Calculated properties

wurtzite InSb (P63mc), started as Cmc21 by DFT-r2SCAN => ρ 5.570 g/cm^3, mean NN distance 2.838 Å, length of lattice vector a 4.625 Å, lattice constant c 7.614 Å, minimum pair distance r_min around In sites 2.838 Å; vs expt.: InSb (P63mc): a = 4.571, c = 7.522 Å (nanostructure, X-ray diffraction); InSb (cubic -43m, F-43m): density = 5770 kg/m³